{"compound": "AgCuZn4", "space_group": "P4/mmm", "method": "r2SCAN+D3(BJ)", "formation energy [eV per atom]": 0.14}
{"compound": "NbO", "space_group": "Pm-3m, cubic", "method": "PBEsol", "electron-phonon coupling constant λ": 0.466, "electrons' mean free path at 300 K [nm]": 9.147}
{"compound": "SrThBr6", "space_group": "R-3, rhombohedral", "system": "+2% biaxial strain in the (0001) plane", "method": "r2SCAN", "static dielectric constant": 7.1}
{"compound": "CsHgBiF6", "space_group": "P312, trigonal", "method": "HSE06", "formation energy [eV per atom]": -2.22}
{"compound": "Ba2RuRhGe2", "space_group": "P-4m2, tetragonal", "system": "+0.5% uniaxial strain along [100]", "method": "PBEsol", "remark": "without LO-TO splitting", "highest zone-center phonon [cm⁻¹]": 256}
{"compound": "D03 Fe3Si", "system": "-1.6% uniaxial strain along [001]", "measured": "unstrained Fe3Si (DO3 ordered, Fm-3m): ordered moment 1.35 μB (for Fe, polarized neutron diffraction)", "method": "LDA", "density of states within about 0.2 eV of the Fermi level [states/eV per atom]": 1.060, "mean Fermi velocity [10⁵ m/s]": 1.652, "spin polarisation near the Fermi level [%]": 47.35, "largest spin moment on one atom [μB]": 2.271, "energy relative to the unstrained cell [meV/atom]": 1.523, "uniaxial stress, positive in tension [GPa]": -3.165}
{"compound": "CSi3", "space_group": "P-3m1, trigonal", "method": "PET-OMAD-S (machine-learned potential)", "lowest optical phonon at the zone centre (negative if imaginary) [cm⁻¹]": 98.51}
{"compound": "TiAl2Si", "space_group": "I4/mmm, tetragonal", "system": "on the lattice of ZrAl2Si", "method": "PBEsol", "density of states within about 0.2 eV of the Fermi level [states/eV per atom]": 0.515, "mean Fermi velocity [10⁵ m/s]": 3.817, "Drude plasma energy (mean over directions) [eV]": 3.810, "Drude plasma energy (in the basal plane) [eV]": 3.606, "Drude plasma energy (along c) [eV]": 4.189, "resistivity times mean free path, ρλ (mean over directions) [10⁻¹⁶ Ω m²]": 14.10}
{"compound": "Sc2PdCu", "space_group": "P4/mmm, tetragonal", "method": "MACE-MPA-0 (machine-learned potential)", "remark": "without LO-TO splitting", "highest zone-center phonon [cm⁻¹]": 192}
{"compound": "RaAuSeF", "space_group": "P4/nmm, tetragonal", "system": "on the lattice of RaAuSF", "method": "PET-MAD-S 1.6 (machine-learned potential)", "remark": "without LO-TO splitting", "highest zone-center phonon [cm⁻¹]": 249}
{"compound": "ordered Ba0.5Sr0.5Te", "space_group": "R-3m, rhombohedral", "system": "+3% uniaxial strain along [11-20]", "method": "PBEsol", "volume [Å³ per atom]": 39.3}
{"compound": "CaTiNbIr2", "space_group": "I-4m2", "method": "vdW-DF-C09", "density of states within about 0.2 eV of the Fermi level [states/eV per atom]": 0.605}
{"compound": "CsMgZn3As3", "space_group": "Pmm2, orthorhombic", "method": "PBEsol", "formation energy [eV per atom]": -0.38}
{"compound": "Mo4RhPt3", "space_group": "Amm2, orthorhombic", "method": "HSE06", "formation energy [eV per atom]": -0.35}
{"compound": "YSc4GaN6", "space_group": "Pmmm, orthorhombic", "method": "PET-OMAD-S+D3(BJ) (machine-learned potential)", "shear modulus (Hill average) [GPa]": 143.0, "Young's modulus (Hill average) [GPa]": 347.0, "Poisson's ratio (Hill average)": 0.213, "longitudinal speed of sound in a polycrystal [km/s]": 8.659, "transverse speed of sound in a polycrystal [km/s]": 5.227, "elastic Debye temperature [K]": 769.7}
{"compound": "NaMg2AlS4", "space_group": "I-42m, tetragonal", "method": "PET-MAD-S 1.6 (machine-learned potential)", "remark": "without LO-TO splitting", "highest zone-center phonon [cm⁻¹]": 433}